Calculated properties

Calculations on Mo2Se3Te [#156] with optB88-vdW (remark: doubtful: it includes the strain energy of another functional's geometry) yield a formation energy per atom of -0.53 eV per atom.
With PBE, we obtain for Rb2Sn2H5Br [#123] (at a pressure of 3 GPa) a mean atomic volume of 19.8 Å^3/atom.
With PBEsol, we obtain for TlAsO4 (thallic arsenate) [#82] (remark: without LO-TO splitting) a highest optical phonon frequency at Γ of 789 1/cm.
With LDA, we obtain for κ-Fe3AlC [Pm-3m] (remark: doubtful: it includes the strain energy of another functional's geometry) a formation energy per atom of -0.15 eV per atom.
Calculations on BaTiO3 [Amm2] (+1.5% uniaxial strain along [010]) with PET-OMat-S (machine-learned potential) yield a frequency of the lowest Γ-point optical mode (negative values denote imaginary frequencies) of 132.9 1/cm.
Calculations on Cu2Cd3P10 [#160] (-0.5% [1-100] uniaxial strain) with PBE (remark: doubtful) yield an electron effective mass m* of 0.23 m_e.
Calculations on RhCuAl [#156] (at a pressure of 9 GPa) with MACE-MPA-0 (machine-learned potential) yield a frequency of the lowest Γ-point optical mode (negative values denote imaginary frequencies) of 103.3 1/cm.
Calculations on Sc4InN5 [C2/m] with PBEsol yield an electron effective mass m* of 0.41 m_e.
Calculations on InAlNSb [P3m1] with PBEsol+D3 yield a DOS near EF (about ±0.2 eV) of 0.237 states/eV per atom.
With r2SCAN, we obtain for a two-dimensional crystal of WS2 (tungsten(IV) sulfide) a mean in-plane stiffness (2D Young's modulus) of 147.9 N/m.
With vdW-DF-C09, we obtain for Fe2PdNi [#123] ((001) in-plane biaxial strain of +3%) a DOS near EF (about ±0.2 eV) of 0.698 states/eV per atom, an average vF of 4.353 10⁵ m/s, a spin polarisation in the vicinity of the Fermi level of -57.17 % and a maximum atom-resolved spin moment of 2.821 μB.
Calculations on zinc-blende CdTe [F-43m] (+4.5% shear strain between [110] and [001]) with SevenNet-0 (machine-learned potential) (remark: without LO-TO splitting) yield a highest optical phonon frequency at Γ of 127 1/cm. Experiment gives unstrained CdTe (F-43m) a highest zone-centre phonon of 141 cm⁻¹ (Raman scattering).
With PBE+D4, we obtain for NaLi2Sb [#225] a mean atomic volume of 19.4 Å^3/atom.
With LDA, we obtain for In3AlAs4 [#8] a d_min(As–first shell) of 2.437 Å and a longest As bond length in the first coordination shell of 2.628 Å.
Calculations on Ga2TeSe [#160] with PBE+D3(BJ) yield an a-axis length of 3.938 Å, a c lattice constant of 24.27 Å, a D_calc of 5.287 g/cm3, an average nearest-neighbor distance of 2.513 Å, a d_min(Se–first shell) of 2.530 Å and a longest Se bond length in the first coordination shell of 2.530 Å.
Calculations on SnCuO2 [#99] with r2SCAN+rVV10 yield a DOS near EF (about ±0.2 eV) of 0.377 states/eV per atom and an average vF of 3.727 10⁵ m/s.